First-principles data

CuHgSI [Pna21] was studied in r2SCAN+rVV10, where its density equals 6.81 g/cm³, its energy above competing phases equals 15 meV/atom and its cohesive energy equals 2.62 eV/atom. In experiments on CuHgSI (orthorhombic, low-temperature), the density is 6.71 g/cm³.

NaAgThS₃ [C2/m] was studied in r2SCAN+rVV10, where its magnetic moment equals 0.00 μB per atom.

Within r2SCAN+D4, As₂O₃ [P1̄] is found to have a volume of 17.3 Å³ per atom. In the lab, As2O3 (P21/c) shows a volume of 16.56 Å³/atom (diffraction).

akimotoite (MgSiO₃) [R3̄] was studied in r2SCAN0, where its magnetic moment equals 0.00 μB per atom.

Within r²SCAN, LuOs [Pm3̄m] is found to have a volume of 18.3 Å³ per atom.

Cs₂RhH₅ [Fmm2] was studied in r²SCAN, where its density equals 3.46 g/cm³ and its cohesive energy equals 2.55 eV/atom.

Ni₂Be₃Si [P3̄m1] was studied in GGA-PBE, where its density equals 5.04 g/cm³, its energy above competing phases equals 42 meV/atom, its cohesive energy equals 4.55 eV/atom and its states at Fermi level equals 0.25 per eV per atom.

Within r²SCAN, KCdAs [P4/nmm] is found to have a formation energy of -0.56 eV per atom.